Computed values

1. AgNi2Sn (space group P4/mmm): PET-OMat-S (machine-learned potential) bulk modulus B$_{0}$ 131 GPa
2. magnesium metagermanate (space group Pmma, No. 51): rev-vdW-DF2 bulk modulus B$_{0}$ 67 GPa [lab value: MgGeO3 (ilmenite, R-3): bulk modulus = 195 GPa]
3. ordered Cd$_{0.25}$Hg$_{0.75}$S$_{0.75}$Te$_{0.25}$ (space group R3m, No. 160): PET-MAD-S 1.6 (machine-learned potential) bulk modulus B$_{0}$ 49 GPa
4. Ga$_{4}$Al$_{2}$AsSb$_{5}$ (space group P3m1, No. 156): SevenNet-0 (machine-learned potential) bulk modulus B$_{0}$ 45 GPa